GGA-PBEsol gives tetragonal Bi2Ca5O2 (#123) a bulk modulus B_0 of 55 GPa.
HSE06+D3(BJ) gives a neutral native F interstitial (F_i) in trigonal F2O6P2Zr (#147) (33-atom host supercell) a calculated energy separation between the highest filled and lowest empty states of 0.288 eV and a max. atomic spin moment m_s of 0.149 Bohr magnetons.
r2SCAN meta-GGA gives tetragonal Ga2NiV(110) (#123) (7.7 Å slab) an average nearest-neighbor distance ⟨d_NN⟩ of 2.468 Å, a distance between the top and bottom atomic planes of the slab of 6.066 Å and a smallest interatomic separation of 2.410 Å.
HSE06 hybrid DFT predicts that a neutral native Te interstitial (Te_i) in tetragonal AlCuGa4Te8 (#111) (28-atom host supercell) has a calculated largest energy gap near the Fermi level of 0.463 eV and a calculated energy separation between the highest filled and lowest empty states of 0.463 eV.
vdW-DF2 gives tetragonal CsI4MgRb (#107) a mean atomic volume of 47.7 Å^3/atom.
HSE06+D3(BJ) predicts that Al3GaTeSeS2 (Cm) has a median energy of optical transitions of 5.954 eV.
HSE03 predicts that an isolated sheet of monoclinic Cl2HgO2Pb2 (#12) (2-layer-thick film) has a calculated direct gap E_g,dir of 3.308 eV.
EAM (force field) gives tetragonal PtTi2 (#139) a lowest optical phonon frequency at Γ (imaginary shown as negative) of 156.7 1/cm.
HSE06+D3(BJ) predicts that a sheet of Nb3TeI7 (P3m1) (2 layers) (remark: doubtful) has a VBM depth below vacuum of 4.59 eV.
r2SCAN meta-GGA gives a Sn atom occupying a Zn lattice site (Sn_Zn) in orthorhombic Mg4NiZn (#69) (sublattice concentration 1/4) a mean density of states in a window of roughly ±0.4 eV centred on E_F of 0.373 states/eV per atom.
GGA-PBEsol gives Cs2TlCl5 (I4mm) a mean atomic volume of 35.7 Å^3/atom. When Cs2TlCl5 (Pnma) is measured, the volume is 32.49 Å³/atom (diffraction).
r2SCAN meta-GGA predicts that a Hf atom occupying an Y lattice site (Hf_Y) (5-fold site) in orthorhombic C5Y4 (#55) (sublattice concentration 1/16) has a substitutional energy of -0.44 eV.
GGA-PBEsol predicts that Nb substituting for Ta in TiTaMo2 (P4/mmm) (1 in 8) has a mean density of states in a window of roughly ±0.4 eV centred on E_F of 1.157 states/eV per atom.
r2SCAN meta-GGA predicts that orthorhombic lead(II) chloride(001) (10.0 Å slab) has a VBM depth below vacuum of 7.43 eV.
r2SCAN meta-GGA gives tetragonal AgAlCo (#107) a lattice parameter a of 2.892 Å, a lattice parameter c of 9.735 Å, a mass per unit volume of 7.904 g cm⁻³, an average nearest-neighbor distance ⟨d_NN⟩ of 2.494 Å and a smallest interatomic separation of 2.376 Å.
GGA-PBEsol gives an As atom occupying a Sn lattice site (As_Sn) (12-fold site) in rhombohedral Mn3Se2Sn2 (#166) (sublattice concentration 1/8) a substitutional energy of 0.59 eV.
r2SCAN meta-GGA predicts that a neutral Ir-on-Zn antisite defect (Ir_Zn) (next to 4 Ir and 6 Zn) in monoclinic Ir5SrZn7 (#5) (26-atom host supercell) has a mean radial displacement of the defect's first coordination shell (positive outward) of -0.026 Å and a maximum host-atom displacement Δr_max of 0.131 Å.
MS-B86bl gives tetragonal titanium monotelluride (TiTe) (#129) (remark: doubtful: it includes the strain energy of another functional's geometry) an E_f of -0.72 eV/atom.
DFT-LDA gives a neutral Si-on-Nb antisite defect (Si_Nb) in tetragonal NbNiSi2 (#129) (32-atom host supercell) a mean density of states in a window of roughly ±0.4 eV centred on E_F of 0.570 states/eV per atom and a max. atomic spin moment m_s of 0.001 Bohr magnetons.
r2SCAN meta-GGA gives BaSrGeAs2 (P21) a mean Ba–neighbor distance (7 nearest neighbors) of 3.386 Å and a mean Sr–neighbor distance (7 nearest neighbors) of 3.327 Å.
r2SCAN meta-GGA predicts that In substituting for Al (site 4 of 6) in GaAl6P6Sb (Cm) (1 in 18) has a lattice parameter a of 6.822 Å, a lattice constant b of 3.939 Å, a lattice parameter c of 22.80 Å, an average nearest-neighbor distance at the 4-coordinate dopant site of 2.638 Å and a change in average atomic volume of 0.825 %.
GGA-PBEsol gives a N atom occupying an O lattice site (N_O) (site 2 of 2) in monoclinic LiO3Ru (#12) (doped with 16.7% nitrogen) (remark: doubtful: the result may have an error that comes from the set-up or the analysis) an average nearest-neighbor distance at the 4-coordinate dopant site of 2.087 Å.
DFT-LDA predicts that Ag substituting for Rh in Ir5Rh (Amm2) (1 in 6) has a mean density of states in a window of roughly ±0.4 eV centred on E_F of 1.249 states/eV per atom.
DFT-LDA gives tetragonal AgIn4Y5 (#123) a mean density of states in a window of roughly ±0.4 eV centred on E_F of 0.736 states/eV per atom.